First-principles data

## Sr4Cu2O7 [P21/c], neutral O vacancy
r2SCAN+rVV10 results
vacancy-induced change in total magnetic moment: 0.00 μ_B

## Sc3RhC4 [C2/m]
r²SCAN results
equilibrium crystal shape (ECS) elongation: 1.02
particle flatness (Wulff model): 1.26
percentage of total facet area from the dominant form in the equilibrium morphology: 43 %
average surface energy of the equilibrium crystal shape: 1.641 J m⁻²
formation energy of a 5-nanometer particle: -0.457 eV per atom
sphericity Ψ of the equilibrium particle shape: 0.88

## zinc-blende MgSe [F-43m]
the study of doping limits (r2SCAN+rVV10, against HSE06's band edges) results
CBM energy minus n-type Fermi-level pinning energy: -0.70 eV
p-type doping limit relative to the valence band maximum: 0.41 eV

## V3Cr3C [Fd-3m], (111) slab, NM calculation
r²SCAN results
surface energy σ: 3.0 J m⁻²

## Na3La9O3(BO3)8 [P-62m]
r²SCAN results
elastic shear modulus: 54 GPa
Young's modulus E: 142 GPa

## K2PbBe2F8 [R-3m]
r2SCAN+rVV10 results
cell volume per atom: 13 A^3/atom
experiment: volume = 13.55 Å³/atom (diffraction)

## potassium trisulfide [Cmc21]
r2SCAN+rVV10 results
cell volume per atom: 26 A^3/atom
experiment: volume = 27.08 Å³/atom (diffraction)

## Ta5Sb4 [I4/m], (110) slab
r²SCAN results
electron work function: 4.0 eV

## Ti8ON7 [Fm-3m]
r²SCAN results
bulk modulus B: 284 GPa

## PdAg40Au15 [P1]
r²SCAN results
cell volume per atom: 17 A^3/atom

## BaSiF6 [F-43m]
r²SCAN results
cell volume per atom: 16 A^3/atom
experiment: BaSiF6 (R-3m): volume = 13.08 Å³/atom (diffraction)

## SrCaCrNbO6 [Pc]
PBEsol results
magnetization M: 0.0 Bohr magnetons per atom

## Sc6As5Se [C2/m]
r²SCAN results
elastic shear modulus: 64 GPa
Young's modulus E: 155 GPa

## Cu20O8(AsO4)7(PO4) [P1]
r2SCAN+U results
ρ: 5.24 g/cc
decomposition energy (negative if stable): 11 meV atom⁻¹

## 1T-PtS2 [P-3m1]
HSE06 results
calculated band gap: 1.8 eV
experiment: band gap = 0.95 eV (layer-type structure)

## Na3SF [Pnma]
r2SCAN+rVV10 results
magnetization M: 0.0 Bohr magnetons per atom